Computed values

BaFe₂S₄ [P6₃22] (+1% uniaxial strain along [11-20]) was studied in PET-OMat-S (machine-learned potential), where its atomic volume equals 24.4 Å3/atom.

LiMg₂ [P6₃/mmc] (+1% uniaxial strain along [0001]) was studied in PBE, where its atomic volume equals 21.9 Å3/atom.

Within PBEsol, CuPt-ordered InGaSb2 [R3m] is found to have an atomic volume of 31.6 Å3/atom.

Within r2SCAN+D3(BJ), W₃ReS₄Te₄ [Pm] is found to have an atomic volume of 22.2 Å3/atom.

Ge2VSbS5 [P3m1] was studied in rev-vdW-DF2, where its atomic volume equals 20.3 Å3/atom.

Within rVV10, Hf₂ZrSe₄Te₂ [C2/m] (+4.5% biaxial strain in the (100) plane) is found to have an atomic volume of 30.0 Å3/atom.

LiBiH₆ [R3̄] was studied in PBEsol, where its atomic volume equals 9.8 Å3/atom.

Zr₃Co₈Al [R3m] (-3.6% uniaxial strain along [0001]) was studied in EAM (force field), where its atomic volume equals 13.5 Å3/atom.

Within PBEsol, MnNi [Amm2] is found to have an atomic volume of 10.7 Å3/atom. As measured, MnNi (P4/mmm) has a volume of 11.89 Å³/atom (diffraction).

Within PBE, 2H-BaMnO3 [P63/mmc] (no spin) is found to have an atomic volume of 13.6 Å3/atom. Measurements on BaMnO3 (P63/mmc) find a volume of 13.54 Å³/atom (diffraction).

Within EAM (force field), MoFe [Cmme] (+1% uniaxial strain along [100]) is found to have an atomic volume of 13.9 Å3/atom.

RbGeI3 [Pm-3m] was studied in rVV10+SOC, where its atomic volume equals 41.6 Å3/atom. Experiment gives RbGeI3 (Pm-3m) a volume of 43.07 Å³/atom (diffraction).